Computed values

| compound | symmetry | case | functional | remark | result | measured |
|---|---|---|---|---|---|---|
| bismuth sesquioxide(0001) surface | R-3c | d_slab = 9.2 Å | HSE06@PBE | - | electron affinity 1.75 eV | - |
| WMoS₂Se₂ | P-6m2 | neutral S(Mo), 24-atom supercell | PBE+D3(BJ) | - | mean outward shift of the defect site's first shell of neighbours 0.041 Å; largest shift of a host atom 0.096 Å | - |
| LiScCoH5 | P4/nmm | - | GGA-PBE | - | lattice constant a 4.511 Å; lattice constant c 6.568 Å | - |
| HfSSe | P3m1 | neutral V(S), 27-atom supercell at +1% (0001) epitaxial strain | PBE+D3(BJ) | - | mean outward shift of the defect site's first shell of neighbours 0.335 Å; largest shift of a host atom 0.335 Å | - |
| alpha-thorium(IV) silicate(110) surface | - | d_slab = 5.0 Å | HSEsol | - | computed band gap 5.31 eV | - |
| tantalum niobium nitride TaNbN₂ | Pmm2 | neutral V(N) (next to 2 Nb and 4 Ta), 32-atom supercell | GGA-PBE | doubtful | density of states within about 0.4 eV of the Fermi level 0.202 states/eV per atom | - |
| hafnium zirconium titanium silicide HfZrTi₂Si₈ | Amm2 | neutral V(Si) (site 4 of 6), 36-atom supercell | r²SCAN | - | mean outward shift of the defect site's first shell of neighbours 0.001 Å; largest shift of a host atom 0.105 Å | - |
| Mo₂SeS₃ | Cm | 2D form, 1-layer | HSE06@PBE | - | computed band gap 2.17 eV | Mo2SeS3 (alloy, P63/mmc): optical gap 1.79 eV (1 layer, photoluminescence) |
| PbZnSSe | P3m1 | Al substituting for Pb (3-fold site), 12.5% Al | PBE+D3(BJ) | doubtful: the moment doesn't fit the electron count, so bands are partly filled on this k-mesh | computed gap between filled and empty levels 0.000 eV | - |
| Mn₂CoNi intermetallic | P4/mmm | - | MEAM (force field) | doubtful: it relaxed to a cell whose proportions differ from the given one's by over 8%; without LO-TO splitting | highest zone-center phonon 277 cm⁻¹ | - |
| ZrCoBi | F-43m | - | r²SCAN | - | lattice constant a 6.184 Å; density 10.09 g/cm³; mean distance to the nearest neighbour 2.678 Å; shortest distance between two atoms 2.678 Å | a = 6.174 Å (polycrystal, X-ray diffraction) |
| SnSi₂Ge₃(010) surface | Imm2 | hydrogen-terminated film, 6.1 Å thick | GGA-PBEsol | - | ionization energy 4.27 eV | - |
| Cs₆O₂ICl | P-6m2 | - | LDA | doubtful: the cell and its end members may not have kept one structure | energy of mixing from Cs3OI and Cs3OCl in the P63/mmc structure 7.362 meV/atom | - |
| ZrTiP₂Cl₂ | Pm | - | MACE-MPA-0+D3(BJ) (machine-learned potential) | - | lowest optical phonon at the zone centre (negative if imaginary) 83.21 cm⁻¹ | - |
| In2AlGaPAs3 | Pmm2 | - | PET-OMat-S (machine-learned potential) | - | transverse speed of sound in a polycrystal 2.613 km/s; elastic Debye temperature 293.1 K | - |
| Re₃Co intermetallic | - | slab model of the (10-10) surface, t ≈ 9 Å, outermost Re atoms replaced with W | WC | - | computed band gap 0.00 eV | - |
| GaAlNAs(11-20) surface | P3m1 | d_slab = 10.6 Å | LDA | doubtful: it includes the strain energy of another functional's geometry | surface energy 0.04 J/m² | - |
| HgCd₂S₂Se(11-20) surface | P3m1 | d_slab = 8.5 Å | GGA-PBE | - | electron affinity 4.56 eV | - |
| rhombohedral Bi2Se3 | R-3m | - | GGA-PBE | - | computed smallest direct gap 0.153 eV | band gap 0.27 eV (tetradymite, 298 K) |
| platinum palladium silicide PtPdSi₂ | P2₁/m | - | MACE-MPA-0 (machine-learned potential) | - | bulk modulus 164 GPa | - |
| Ga5P2As3 | Cm | (010) surface, 5.9 Å film | PBEsol+D3 | doubtful: it includes the strain energy of another functional's geometry | surface energy 0.96 J/m² | - |
| B11 TiAg(100) surface | P4/nmm | d_slab = 10.2 Å | GGA-PBE | - | computed band gap 0.00 eV | - |
| ScInAl2O6 | R3 | - | SevenNet-l3i5 (machine-learned potential) | - | formation energy -2.69 eV per atom | - |
| titanium aluminum nitride Ti₂AlN | Cmcm | with -0.5% equibiaxial strain parallel to (10-10) in the ordered crystal's frame | GGA-PBEsol | - | lattice constant a 2.950 Å; lattice constant b 5.149 Å; lattice constant c 13.46 Å | - |